DFT results

Al₇N₃P₃As (Imm2) was studied in PET-OMAD-S (machine-learned potential), where its elastic Debye temperature equals 545.4 K.
Within HSE06, Bi₄La₂O₉ (C2) is found to have a calculated band gap of 2.51 eV.
Within r2SCAN, Al₄BAs₄Sb (R3m) is found to have a formation energy of -0.26 eV per atom.
Ga₄SiC₄ (P6₃mc) was studied in r2SCAN, where its elastic Debye temperature equals 671.0 K.
Te2SbAsCl2 (Cm) was studied in DD-PBE0+SOC (remark: doubtful: the k-points may have missed a band edge, or a crossing of bands), where its calculated smallest direct gap equals 1.044 eV.
Within SCAN+rVV10, molybdenum(III) fluoride (Pm3̄m) is found to have a volume of 17.2 Å³ per atom. In experiments on it, the volume is 14.81 Å³/atom (diffraction).
Within MACE-MPA-0 (machine-learned potential), CrOs3 (Pmmn) is found to have a bulk modulus of 360 GPa.
Within HSE06, Hg₂PdK₂Cl₈ (C2/m) (+3% biaxial strain parallel to (100), zero out-of-plane strain) is found to have a calculated smallest direct gap of 3.555 eV, an energy relative to the unstrained cell of 2.445 meV/atom and a mean in-plane stress, positive in tension of 0.465 GPa.
Within PBEsol, NaCu2AsSe4 (P-42m) is found to have a reflectance at 589 nm of 32.41 %, a refractive index at 589 nm of 2.068, an extinction coefficient at 589 nm of 1.681, a refractive index at 193 nm of 1.594 and an extinction coefficient at 193 nm of 1.713.
Within PBEsol, Al₅Ag₄ (P1̄) is found to have a volume of 16.2 Å³ per atom.
Within r2SCAN, La2FeRhGe4 (Amm2) (+0.75% biaxial strain in the (010) plane) (remark: doubtful: the average over energy may be far from the value at the Fermi level itself, and can even change the other way) is found to have a density of states within about 0.2 eV of the Fermi level of 0.415 states/eV per atom.
Within r2SCAN, ZnPb₆STe₆ (R3m) is found to have a hole mass (harmonic mean over directions) of 0.627 m_e.
Ni₂Ru₂CoRh (Cm) (under an applied pressure of 4 GPa) was studied in PBEsol, where its net magnetic moment equals 0.32 μB per atom.
C2Cl4N3P (Cmcm) (+1% biaxial strain in the (001) plane) was studied in HSE06+D3, where its calculated smallest direct gap equals 5.005 eV and its hole mass (harmonic mean over directions) equals 1.994 m_e.
Within PET-OMat-S+D3(BJ) (machine-learned potential), Rb₂SCl₄Br₂ (I4/mmm) is found to have a volume of 28.5 Å³ per atom.
Within r2SCAN, ZnCaAsH (R3̄m) is found to have a volume of 17.8 Å³ per atom.
SnLa₂I₂ (R3̄m) was studied in PET-OMat-S+D3(BJ) (machine-learned potential), where its elastic constant C44 equals 11.22 GPa and its Poisson's ratio (Hill average) equals 0.264.
Within r2SCAN+rVV10, ordered In₀.₅Sc₀.₅N (P3̄m1) (lattice fixed to that of GaScN₂) is found to have an elastic constant C13 of 177.5 GPa, an elastic constant C33 of 558.1 GPa, an elastic constant C44 of 118.7 GPa and a Poisson's ratio (Hill average) of 0.427.
Within PBEsol, Sb₄Te₃ (R3̄m) is found to have a volume of 30.9 Å³ per atom.
Within PBEsol, AgAsF4 (Pmn21) is found to have a density of 5.592 g/cm³, a mean distance to the nearest neighbour of 2.072 Å, a lattice constant a of 3.402 Å, a lattice constant c of 7.438 Å and a mean distance from the As site to its 9 nearest neighbours of 2.371 Å.
ScGeTaO6 (P42nm) was studied in PBEsol, where its bulk modulus equals 215 GPa.
PdCs₂S₂ (Immm) (lattice fixed to that of Cs₂PdSe₂) was studied in PBEsol (remark: doubtful), where its hole mass (harmonic mean over directions) equals 1.393 m_e.
Within r2SCAN, IrLaSi₂ (Cmcm) is found to have a formation energy of -1.01 eV per atom.
Within PBEsol, TiTa2Al2 (P4/mbm) (on the lattice of TiMo2Al2) is found to have a density of states within about 0.2 eV of the Fermi level of 0.629 states/eV per atom, a shear modulus (Hill average) of 127.9 GPa, a Young's modulus (Hill average) of 321.6 GPa, an elastic constant C11 of 370.1 GPa, an elastic constant C12 of 114.7 GPa and an elastic constant C13 of 176.7 GPa.